First-principles data

## L12 Rh3Ta in Pm-3m
r2SCAN results
enthalpy of formation: -0.65 eV per atom

## manganese vanadium fluoride MnVF5 in C2/c
r2SCAN+U results
average volume per atom: 13.3 A^3/atom

## Pt-Mn-Al compound Pt2MnAl in I4/mmm
r2SCAN results
site magnetic moment (max.): 3.97 Bohr magnetons
Js: 0.88 T
magnitude of the spin polarisation of the Fermi-level density of states: 15 %
energy of the lowest non-ferromagnetic order relative to the ferromagnetic state: 53 meV per magnetic atom

## TlNO2 in P3121
r2SCAN+rVV10 results
shear modulus G: 12 GPa
elastic modulus: 31 GPa

## defect chalcopyrite manganese gallium selenide
r2SCAN+rVV10 results
site magnetic moment (max.): 4.27 Bohr magnetons
Js: 0.00 T
energy of the lowest non-ferromagnetic order relative to the ferromagnetic state: -9 meV per magnetic atom
experimental value: ordered moment 4.8 μB (for Mn, neutron powder diffraction at 4.2 and 3 K)

## Cs2AgCoI6 in Fm-3m, no spin
r2SCAN results
enthalpy of formation: -0.80 eV per atom

## TiHCl2 in C2/c
r2SCAN+U+rVV10 results
spin polarisation of the current along its most favourable direction: 0.0 %
largest altermagnetic band splitting: 0.00 eV
average altermagnetic spin splitting: 0.000 eV

## manganese technetium oxide MnTcO3 in R-3, transition: Curie
r2SCAN+U fit to orders, Monte Carlo results
Curie point from a fit to magnetic orderings: 470 K

## Cr5NaTe6Se2 in C2/m
r2SCAN results
site magnetic moment (max.): 3.05 Bohr magnetons
Js: 0.49 T
magnitude of the spin polarisation of the Fermi-level density of states: 100 %
energy of the lowest non-ferromagnetic order relative to the ferromagnetic state: 11 meV per magnetic atom

## Sc2RbI2F5 in I4/mmm
r2SCAN+rVV10 results
average volume per atom: 21.7 A^3/atom

## CsRbAu2I6 in I-4m2
HSEsol results
calculated minimum direct energy gap: 1.03 eV
density: 5.66 g cm⁻³
formation energy with respect to competing phases: 7 meV atom⁻¹

## TlSi2BTe6 in P1
r2SCAN+rVV10 results
calculated band-gap energy: 1.52 eV